PBE+D3(BJ) predicts that a neutral Mo vacancy (next to 3 S and 3 Se) in ordered MoS₀.₅Se₁.₅ [P3m1] (24-atom cell) has an average nearest-neighbor outward relaxation at the defect site of -0.031 Å and a greatest distance moved by any host atom of 0.112 Å.
LDA predicts that hafnium niobium tungsten oxide (Hf₂NbWO₈) [P1] (remark: doubtful: the average over energy may be far from the value at the Fermi level itself, and can even change the other way) has a density of states within about 0.4 eV of the Fermi energy of 0.373 states/eV per atom.
Experiment gives Si0.5Ge0.5 (alloy, amorphous) an optical gap of 1.43 eV (film, hydrogenated a-Si,Ge:H, about 50 at.% Ge, magnetron sputtered, Tauc plot). HSE06 predicts that zinc-blende Si₀.₅Ge₀.₅ has a calculated electronic band gap of 1.11 eV.
Measurements on CuSe (P63/mmc) find a volume of 19.31 Å³/atom (diffraction). r2SCAN+D3(BJ) gives CuSe (copper(II) selenide) [P4/nmm] a volume of 18.6 Å^3/atom.
PBEsol+D3 predicts that a (112̄0)-oriented surface of B4 magnesium selenide (6.3 Å film) has an electron affinity (EA) of 3.27 eV.
rev-vdW-DF2 predicts that a 2D sheet of graphite (carbon) [P6₃/mmc] (2 layers) (remark: without LO-TO splitting) has an ω_max(Γ) of 1566 1/cm.
PBEsol gives ScTaGa2As2 [F222] a lattice parameter along the a axis of 5.087 Å, a cell parameter along the b axis of 8.760 Å, a c-axis length of 8.959 Å, a volumetric mass density of 8.571 g/cm³, a mean NN distance of 2.669 Å and a minimum distance between any two atoms of 2.661 Å.
revPBE+D3 predicts that ZnSiO3 [R32] (remark: doubtful) has a hole eff. mass (directional harmonic avg.) of 2.277 m_0.
PBE gives the (11-20) surface of Li4SSe [R-3m] (8.3 Å film) a surface energy of 0.44 J/m^2.
PBEsol predicts that Zn substituting for Al in wurtzite AlN [P63mc] (5.56% Zn) has a total spin magnetic moment of the cell of 0.926 μ_B and a largest single-site spin moment (m_max) of 0.081 μ_B.
r2SCAN gives a (112̄0)-oriented surface of platinum palladium nickel silicide (PtPdNi₂Si₂) [P3m1] (5.8 Å film) a vacuum work function of 4.96 eV.
Experimentally, SiC (F-43m) has a volume of 10.35 Å³/atom (diffraction). r2SCAN predicts that 3C-silicon carbide [F4̄3m] has a volume of 10.3 Å^3/atom.